* Mn6B2Si (Immm): r2SCAN meta-GGA lattice constant a 6.647 Å, lattice constant b 6.759 Å, lattice constant c 7.500 Å, density 7.477 g/cm³, mean distance to the nearest neighbour 2.068 Å, shortest distance from Mn to its first shell of neighbours 2.028 Å
* Al2GeSe (I-42d): DD-r2SCANH computed smallest direct gap 2.122 eV
* monoclinic Ta₂NiSe₆ (C2/m), at 1 GPa: r2SCAN+rVV10 density of states within about 0.2 eV of the Fermi level 0.164 states/eV per atom
* RuCuO3 (R-3): optPBE-vdW formation energy -0.9 eV per atom
* cubic InFe₇CN (F4̄3m): SCAN+rVV10 density of states within about 0.4 eV of the Fermi level 0.685 states/eV per atom, spin polarisation near the Fermi level -55.83 %, largest spin moment on one atom 3.147 μB
* tetragonal Zn₃Se₂Te (I4̄m2), +2% uniaxial strain along [100]: WC+SOC hole mass (harmonic mean over directions) 0.142 m_e
* monoclinic Ta₂S₅ (C2/c): DFT-LDA (remark: doubtful: it includes the strain energy of another functional's geometry) formation energy -1.0 eV per atom
* trigonal Fe₂RuSr₃O₉ (P3̄m1): DFT (PBEsol) volume 11 Å³ per atom
* Nb5W4 (P-3m1): PET-OMat-S (machine-learned potential) lowest optical phonon at the zone centre (negative if imaginary) 99.10 cm⁻¹
* tetragonal Co₃Ag₂ (I4/mmm): PET-OMat-S (machine-learned potential) bulk modulus 119 GPa
* triclinic CaSrTeO₅ (P1): PET-OMat-S (machine-learned potential) (remark: without LO-TO splitting) highest zone-center phonon frequency 701 cm⁻¹
* monoclinic GaInAg₂SeTe₃ (Cm), Cm order with 67% unlike pairs: MACE-MPA-0 (machine-learned potential) energy relative to the P1 order with 67% unlike pairs 13.57 meV/atom
* rhombohedral CuScO₂, +4.5% biaxial strain in the (0001) plane: DFT (PBEsol) volume 13 Å³ per atom [experimental value: unstrained CuScO2 (R-3m): volume 12.75 Å³/atom (diffraction)]
* trigonal Sn₃TiSSe₇ (P3m1), at 2 GPa: r2SCAN+D3(BJ) lattice constant a 3.713 Å, lattice constant c 23.60 Å, density 5.828 g/cm³, mean distance to the nearest neighbour 2.635 Å, shortest distance from Sn to its first shell of neighbours 2.583 Å, longest distance from Sn to its first shell of neighbours 2.675 Å
* rhombohedral TaBiBa₂O₆ (R3̄): revTPSS onset of strong absorption (10 per μm) 3.251 eV, reflectance at 589 nm 18.84 %, refractive index at 589 nm 2.534, extinction coefficient at 589 nm 0.000, refractive index at 193 nm 1.839, extinction coefficient at 193 nm 1.388
* monoclinic NiCoCr₆Mo₂Nb₂ (P2/m): r2SCAN meta-GGA density 8.596 g/cm³, mean distance to the nearest neighbour 2.471 Å, lattice constant a 4.923 Å, lattice constant b 4.693 Å, lattice constant c 6.765 Å, β of the conventional cell 93.85 °
* 2H delafossite AgInO₂: DFT (PBEsol) density 7.213 g/cm³, mean distance to the nearest neighbour 2.090 Å, lattice constant a 3.286 Å, lattice constant c 12.54 Å, mean distance from the In site to its 6 nearest neighbours 2.181 Å
* dry ice (CO₂), at 4 GPa: DFT-LDA (remark: doubtful) hole mass (harmonic mean over directions) 2.826 m_e
* tetragonal CClN (I4mm): N12 (remark: doubtful: it includes the strain energy of another functional's geometry) formation energy 0.3 eV per atom
* monoclinic Mo₂ReTe₆ (C2/m): rev-vdW-DF2 (remark: doubtful: it includes the strain energy of another functional's geometry) formation energy 0.0 eV per atom
* cubic BeO (Fm3̄m): DFT-LDA volume 6 Å³ per atom [experimental value: BeO (P63mc): volume 6.90 Å³/atom (diffraction)]
* HfTiZr2Ni2Si6 (Cm): DFT-LDA (remark: doubtful: it includes the strain energy of another functional's geometry) formation energy -0.5 eV per atom
* tetragonal YSrF₅ (P4/mmm): DFT (PBEsol) mean electron effective mass 0.80 electron masses
* rhombohedral GaCu₂Ca (R3̄m): DFT (PBEsol) elastic Debye temperature 314.9 K